{"compound": "C14H24Cu2O22", "space_group": "P-1", "method": "r2SCAN+rVV10", "net spin moment [μB/atom]": 0.02}
{"compound": "Fr2RbTaTe4", "space_group": "I-42m", "method": "r2SCAN with spin–orbit coupling", "valence-band spin-orbit splitting Δ_SO [eV]": 0.39, "spin-splitting energy ΔE (VB) [meV]": 0.00, "CB spin splitting [meV]": 2, "CB spin-splitting coefficient α [eV Å]": 0.09}
{"compound": "Sc2OsIr", "space_group": "Fm-3m", "system": "189Os Mössbauer spectrum", "method": "r2SCAN meta-GGA", "Os IS (vs. 189Ir source) [mm/s]": -0.73, "Mössbauer quadrupole coupling of osmium [mm/s]": 0.00}
{"compound": "cesium samarium terbium telluride (Cs3SmTb2Te6)", "space_group": "C2/m", "method": "r2SCAN+rVV10", "enthalpy of formation [eV atom⁻¹]": -1.67}
{"compound": "La-Co-In compound La3CoIn", "space_group": "P6_3/mmc", "method": "r2SCAN meta-GGA", "absolute value of the nuclear quadrupole coupling constant of cobalt [MHz]": 49.3, "frequency of the uppermost Co NQR line [MHz]": 10.6, "electric field gradient V_zz at In [×10²¹ V/m²]": -1.19, "asymmetry parameter of the electric field gradient at In": 0.00, "absolute value of the nuclear quadrupole coupling constant of indium [MHz]": 22.3, "frequency of the uppermost In NQR line [MHz]": 3.72}
{"compound": "Tl2WOCl5", "space_group": "I4mm", "method": "r2SCAN+U+rVV10", "spacing between the uppermost valence band and the next one of like spin [eV]": 0.66}
{"compound": "Tl3AcAs2O6", "space_group": "P-3m1", "method": "HSE06 hybrid DFT", "theoretical band gap [eV]": 3.66}
{"compound": "rubidium palladium chromium oxide (RbPdCr2O8)", "space_group": "P-3", "method": "r2SCAN meta-GGA", "average Bader volume per Rb atom [Å³]": 25.4, "average Bader volume per Pd atom [Å³]": 11.8, "average Bader volume per Cr atom [Å³]": 7.4, "average Bader volume per O atom [Å³]": 16.0}
{"compound": "Am3O4Br", "space_group": "Cmcm", "method": "r2SCAN shifted to the HSE06 gap", "theoretical absorption edge offset above E_g [eV]": 0.03, "photon energy at which the direct absorption coefficient reaches 10 μm⁻¹ [eV]": 2.66, "direct optical absorption coefficient α at λ = 589 nm [per μm]": 0.00, "maximum theoretical PV efficiency for a 0.5-micrometer-thick absorber (direct absorption only) [%]": 10.2}
{"compound": "NaTl2YF6", "space_group": "C2/m", "method": "r2SCAN meta-GGA", "VB1–VB2 splitting [eV]": 0.00}
{"compound": "2H delafossite FeCuO2", "method": "HSE06 hybrid DFT", "theoretical E_g (direct) [eV]": 1.97}
{"compound": "Ag4SeO4I2", "space_group": "Pna2_1", "method": "r2SCAN meta-GGA", "hole mass along the b-axis [m_e]": 1.6, "hole effective mass along [001] [m_e]": 1.6, "hole effective mass along [100] [m_e]": 3.0}
{"compound": "Y2Pd2In3", "space_group": "C2/m", "method": "r2SCAN meta-GGA", "mean net atomic charge of Y from Bader analysis [e]": 1.65, "mean net atomic charge of Pd from Bader analysis [e]": -1.30, "mean net atomic charge of In from Bader analysis [e]": -0.23}
{"compound": "Pd-Pt-Ga compound Pd6PtGa2", "space_group": "Fmmm", "method": "r2SCAN meta-GGA", "plasma frequency [eV]": 5.57, "root-mean-square Fermi velocity [×10⁵ m/s]": 6.37, "product of resistivity and mean free path [×10⁻¹⁶ Ω m²]": 10.6, "lowest plasma frequency ω_p [eV]": 5.19, "highest plasma frequency ω_p in any direction [eV]": 5.89, "resistivity × MFP along the best axis [×10⁻¹⁶ Ω m²]": 9.79}
{"compound": "Sc5ZnIn3", "space_group": "P63/mcm", "method": "r2SCAN meta-GGA", "number of 5p electrons per indium atom in filled states": 2.8, "centre of gravity of the occupied In 5p states with respect to the Fermi energy [eV]": -1.81}
{"compound": "Ce-Zn-Pb compound Ce2Zn5Pb", "space_group": "Cmcm", "method": "r2SCAN meta-GGA", "V/N [A^3/atom]": 21.3, "expt.": "volume = 21.64 Å³/atom (200 K, diffraction)"}
{"compound": "Ac3PN5", "space_group": "I4/mcm", "method": "HSE06 hybrid DFT", "max abs(m) in N atomic spheres [μ_B]": 0.33}
{"compound": "nickel indium arsenide (Ni7InAs2)", "space_group": "I4/mmm", "method": "r2SCAN meta-GGA", "volume-normalized absorption cross section of a small nanosphere in water (400–700 nm) [μm²/μm³]": 22, "volume-normalized absorption cross section of a small nanosphere in water (700–1350 nm) [μm²/μm³]": 4.4}
{"compound": "Ba4AsN", "space_group": "P2/m", "method": "r2SCAN+rVV10", "enthalpy of formation [eV atom⁻¹]": -0.78}
{"compound": "sodium lanthanum copper sulfide (NaLa2CuS4)", "space_group": "Cmcm", "method": "r2SCAN+rVV10", "occupied S 3p band centre relative to the VBM [eV]": -2.41}
{"compound": "Na6S2O8IF", "space_group": "Fm-3m", "method": "r2SCAN shifted to the HSE06 gap", "photon energy at which the direct absorption coefficient reaches 10 μm⁻¹ [eV]": 8.06, "direct optical absorption coefficient α at λ = 589 nm [per μm]": 0.00, "maximum theoretical PV efficiency for a 0.5-micrometer-thick absorber (direct absorption only) [%]": 0.0}
{"compound": "C14H9F3N4O", "space_group": "P-1", "method": "r2SCAN+rVV10", "number of 2p electrons per carbon atom in filled states": 2.6, "occupied C 2p band centre relative to the VBM [eV]": -5.24, "number of 1s electrons per hydrogen atom in filled states": 0.7, "occupied H 1s band centre relative to the VBM [eV]": -6.24, "number of 2p electrons per oxygen atom in filled states": 4.7, "occupied O 2p band centre relative to the VBM [eV]": -3.29}
{"compound": "titanium silicide (Ti3Si2)", "space_group": "P4/mbm", "method": "r2SCAN meta-GGA", "interband imaginary permittivity ε″ at 3 eV": 15, "interband imaginary permittivity ε″ at 5 eV": 9.1}
{"compound": "Y6As5", "space_group": "C2/m", "method": "r2SCAN+rVV10", "number of 4d electrons per yttrium atom in filled states": 2.0, "number of 4s electrons per arsenic atom in filled states": 1.5, "centre of gravity of the occupied As 4s states with respect to the Fermi energy [eV]": -10.93, "number of 4p electrons per arsenic atom in filled states": 4.0, "centre of gravity of the occupied As 4p states with respect to the Fermi energy [eV]": -2.88}
{"compound": "hafnium zirconium niobium nitride (Hf3Zr2NbN6)", "space_group": "C2/m", "method": "r2SCAN meta-GGA", "interband imaginary permittivity ε″ at 3 eV": 2.5, "interband imaginary permittivity ε″ at 5 eV": 3.3}
{"compound": "rubidium sodium mercury fluoride (Rb2NaHgF6)", "space_group": "I4/m", "method": "r2SCAN meta-GGA", "V/N [A^3/atom]": 16.9}
{"compound": "HfSn2", "space_group": "P6222", "system": "119Sn Mössbauer spectrum", "method": "r2SCAN meta-GGA", "Sn isomer shift δ (vs. CaSnO3 or SnO2) [mm/s]": 1.99, "Mössbauer quadrupole splitting of tin [mm/s]": 1.10, "electric field gradient V_zz at Sn [×10²¹ V/m²]": -12.4, "asymmetry parameter of the electric field gradient at Sn": 0.64}
{"compound": "cesium thallium strontium chloride (CsTl2SrCl5)", "space_group": "Immm", "method": "r2SCAN+rVV10", "electron effective mass along the a axis [m_e]": 1.3, "electron effective mass along the c axis [m_e]": 1.9, "electron effective mass along b [m_e]": 6.0}
{"compound": "C22H12S", "space_group": "P21", "method": "r2SCAN+rVV10", "number of 2p electrons per carbon atom in filled states": 3.0, "number of 1s electrons per hydrogen atom in filled states": 0.7, "occupied H 1s band centre relative to the VBM [eV]": -6.57, "number of 3p electrons per sulfur atom in filled states": 4.0, "occupied S 3p band centre relative to the VBM [eV]": -4.30}
{"compound": "Rb3KTl2H6", "space_group": "P-3m1", "method": "r2SCAN with spin–orbit coupling", "spin-splitting energy ΔE (VB) [meV]": 0.00, "valence-band spin-splitting coefficient α [eV Å]": 0.00, "CB spin splitting [meV]": 0.00, "CB spin-splitting coefficient α [eV Å]": 0.00}
{"compound": "monoclinic Cu6La", "method": "r2SCAN meta-GGA", "partial DOS of La 5d states at E_F per eV and La atom": 0.85, "partial DOS of La 4f states at E_F per eV and La atom": 0.11, "partial DOS of Cu 3d states at E_F per eV and Cu atom": 0.097}
{"compound": "Ca5CuIn4", "space_group": "P4/mmm", "method": "r2SCAN meta-GGA", "shortest Ca–Cu distance [Å]": 3.16, "shortest Ca–In distance [Å]": 3.30}